Calculated properties

Compound, Symmetry, Case, Functional, Remark, Result, measured
Zr2GaSi2, C2/c, -, LDA, -, "near-Fermi-level density of states (DOS, window half-width ≈ 0.2 eV) 0.486 states/eV per atom", -
Li3Lu2ScS6, P-31m, -, PBEsol, -, formation energy from the elements -1.8 eV atom⁻¹, -
Cu2C, Fm-3m, -, HSE06, -, computed bandgap 0.0 eV, -
MgSiAs2, Pna21, -, DD-r2SCANH, -, "computed direct gap Eg,dir 2.562 eV", MgSiAs2 (I-42d): optical gap 1.83 eV (at an unstated temperature)
C15 TiCo2, Fd-3m, +3% biaxial strain in the (110) plane, HSE12, -, lowest ω_opt(Γ) (< 0 if imaginary) -142.3 cm-1, -
LaAg5, P6/mmm, -, PBEsol, -, "ρab (phonon-limited, 300 K) 35.09 μΩ cm; c-axis ρe-ph at 300 K 12.43 μΩ cm; λ 0.387; electron MFP at 300 K 7.243 nm", -
CsHSe, Pm, -, rev-vdW-DF2, doubtful, reciprocal of the direction-averaged inverse hole effective mass 0.901 m_0, -
rock salt MgSe, Fm-3m, +3.6% shear deformation between [110] and [001], r2SCAN, -, "computed direct gap Eg,dir 3.247 eV", "unstrained MgSe (zinc blende, F-43m): band gap 4.05 eV (300 K)"
Sc2AlN3, P-3m1, -1% biaxial strain in the (0001) plane, MACE-MPA-0 (machine-learned potential), -, strain energy Es 3.492 meV/atom; average in-plane stress (tensile positive) -5.414 GPa, -
SrMgCu2Ag2, P-3m1, on the lattice of SrMgCu2Zn2, r2SCAN, -, average distance from each atom to its closest neighbor 2.684 Å; mean bond length between the Ag site and its 7 nearest neighbours 2.684 Å, -
MgS2, Pa-3, -, r2SCAN, -, density 2.593 g/cm³; average distance from each atom to its closest neighbor 2.253 Å; unit-cell edge length a 6.096 Å; d_avg (S site to first-shell neighbours) 2.085 Å, -
ScSO, Cmce, -, PBEsol, -, formation energy from the elements -2.5 eV atom⁻¹, -